DFT results

compound	space group	system	theory	result	measured
tetragonal SrRuO₃ (SRO)	I4/mcm	biaxially strained by -2.4% in the (100) plane	DFT (PBE)	DOS within ~0.2 eV of EF 0.517 states/eV per atom; spin polarisation in the vicinity of the Fermi level -23.54 %; largest local spin magnetic moment μ_spin 0.895 μB; ΔE vs. the undeformed cell 13.59 meV/atom; half-trace of the in-plane stress tensor (compression negative) -7.216 GPa	unstrained SrRuO3 (Pnma): ordered moment = 1.4 μB (for Ru, neutron powder diffraction)
Pb3ZrTi2O9	Pmm2	+1% biaxial strain in the (001) plane	PET-MAD-S 1.6 (machine-learned potential)	ΔE vs. the undeformed cell 1.611 meV/atom; half-trace of the in-plane stress tensor (compression negative) 1.960 GPa	-
zinc-blende tantalum monocarbide	-	-	DFT (PBEsol)	compression modulus 237 GPa	TaC (Fm-3m): bulk modulus = 330 GPa (298 K, isothermal)
SnWO5	I4mm	-	DFT (r2SCAN)	formation energy -1.85 eV atom⁻¹	-